Computed values

Crystal & Symmetry & System & Theory & Remark & Result & observed \\
\hline
InO10Se2V2 & P1, triclinic & - & PBE+U & - & magnetization M 0.20 μB/atom & - \\
Mg2Ni3P & R-3m, rhombohedral & +1.5% uniaxial strain along [0001], other dimensions held & DFT (PBEsol) & - & calculated band gap E_g 0.00 eV & - \\
C6NbTa5 & P-6, hexagonal & - & DFT (PBE) & - & formation enthalpy -0.15 eV/atom & - \\
HfS4W & I-4, tetragonal & - & r2SCAN+rVV10 & - & DOS within ~0.2 eV of E_F 0.929 states/eV per atom & - \\
Ni2PtSi6 & P-3m1, trigonal & - & revPBE & - & calculated band gap E_g 0.00 eV & - \\
SSeZn2 & P3m1, trigonal & +2% biaxial strain in the (0001) plane & HSE06@PBE & - & calculated band gap E_g 2.53 eV & - \\
F8Mn3Zn & P-42m, tetragonal & - & DFT (PBE) & - & maximum atom-resolved spin moment 4.938 Bohr magnetons & - \\
HfN & P63/mmc & +3.6% uniaxial strain along [0001], other dimensions held & DFT (PBE) & without LO-TO splitting & highest-frequency Γ mode without LO–TO splitting 575 cm⁻¹ & - \\
post-perovskite CaIrO3 & - & at 8 GPa & DFT (PBE) & doubtful & magnetization M 0.11 μB/atom & CaIrO3 (Cmcm) at ambient pressure: saturation moment per atom = 0.008 μB (polycrystal, 5 K, SQUID magnetometry) \\
HfZrS2Se2 & Cm & - & r2SCAN meta-GGA & - & calculated minimum direct energy gap 0.764 eV & - \\
O4SiSn & Cmmm, orthorhombic & +0.75% biaxial strain in the (010) plane & DFT (PBEsol) & - & energy relative to the unstrained structure 2.306 meV atom⁻¹; average in-plane stress (tensile positive) 5.242 GPa & - \\
HfN4Nb2W & P2/m, monoclinic & - & DFT-LDA & - & density ρ 12.06 g/cc; average distance from each atom to its closest neighbor 2.173 Å; unit-cell edge length a 5.330 Å; cell parameter along the b axis 3.091 Å; lattice parameter c 5.357 Å; conventional unit-cell parameter β 109.5 degrees & - \\
B2CoNi & Amm2, orthorhombic & - & DFT (PBEsol) & - & DOS within ~0.2 eV of E_F 0.509 states/eV per atom; mean carrier speed at the Fermi energy 3.405 10⁵ m/s & - \\
CoGe & F-43m & - & SevenNet-l3i5 (machine-learned potential) & - & formation enthalpy 0.41 eV/atom & - \\
F18Li6TiV2 & C2, monoclinic & - & PBE+U & - & formation enthalpy -3.29 eV/atom & - \\
Al4Co3 & Cm, monoclinic & - & r2SCAN meta-GGA & doubtful: it includes the strain energy of another functional's geometry & formation enthalpy -0.26 eV/atom & - \\
wurtzite-stannite Cu2GeS4Zn & - & - & PET-OMat-S (machine-learned potential) & - & volume 19.0 A^3/atom & - \\
N3Sc2Y & Immm, orthorhombic & at 8 GPa & DFT (PBE) & without LO-TO splitting & highest-frequency Γ mode without LO–TO splitting 561 cm⁻¹ & - \\
Fe3LaSn2 & P6/mmm, hexagonal & +0.8% biaxial strain in the (0001) plane & DFT (PBE) & - & volume 19.7 A^3/atom & - \\
2H-WTe2 & P63/mmc & - & r2SCAN+rVV10 & without LO-TO splitting & highest-frequency Γ mode without LO–TO splitting 246 cm⁻¹ & - \\
Ag5CuGaSn & Pmm2, orthorhombic & at 5 GPa & DFT (PBE) & - & distance from silver to the furthest atom in its first coordination sphere 3.079 Å; dilatation ΔV/V -4.966 % & - \\
AsNbPTa & Pmm2, orthorhombic & +0.75% biaxial strain in the (001) plane & r2SCAN meta-GGA & - & unit-cell edge length a 3.410 Å; cell parameter along the b axis 3.420 Å; lattice parameter c 11.52 Å; density ρ 9.387 g/cc; average distance from each atom to its closest neighbor 2.569 Å; shortest As nearest-neighbour distance 2.609 Å & - \\
CoNi3Si4 & R3 & - & r2SCAN+rVV10 & - & formation enthalpy -0.44 eV/atom & - \\
S2Zr & - & 2D sheet, +2% biaxial strain in its plane & DFT (PBE) & - & average distance from each atom to its closest neighbor 2.587 Å; thickness between the outermost atoms 2.827 Å; shortest Zr nearest-neighbour distance 2.587 Å; distance from zirconium to the furthest atom in its first coordination sphere 2.587 Å & - \\
CdHgTe2 & P3m1, trigonal & -2% uniaxial strain along [11-20] & PET-OMAD-S (machine-learned potential) & without LO-TO splitting & highest-frequency Γ mode without LO–TO splitting 145 cm⁻¹ & - \\
S2W & - & 2D sheet & rev-vdW-DF2 & - & ionization potential (IP) 5.92 eV & - \\
InPS4 & I-4, tetragonal & -0.75% biaxial strain in the (100) plane & DFT (PBEsol) & - & energy relative to the unstrained structure 0.386 meV atom⁻¹; average in-plane stress (tensile positive) -0.347 GPa & - \\
BiNaO6Ti2 & P4mm, tetragonal & - & MACE-MPA-0 (machine-learned potential) & doubtful: it relaxed to a cell whose proportions differ from the given one's by over 8% & minimum optical phonon frequency ω_min at the Γ point (imaginary modes negative) 88.04 cm⁻¹ & - \\
Au2CuPd3Sn2 & Pmm2, orthorhombic & - & SevenNet-0 (machine-learned potential) & - & formation enthalpy -0.29 eV/atom & - \\
LaScIn6 & P4/mmm & +3.6% biaxial strain in the (001) plane & DFT (PBEsol) & - & DOS within ~0.2 eV of E_F 0.557 states/eV per atom; average in-plane stress (tensile positive) 3.427 GPa & - \\
Hf4MnPb2 & I4/mcm & - & DFT (PBE) & - & unit-cell edge length a 10.96 Å; lattice parameter c 5.454 Å & - \\
CsF6Nb & R-3, rhombohedral & - & PET-OMAD-S (machine-learned potential) & without LO-TO splitting & highest-frequency Γ mode without LO–TO splitting 652 cm⁻¹ & - \\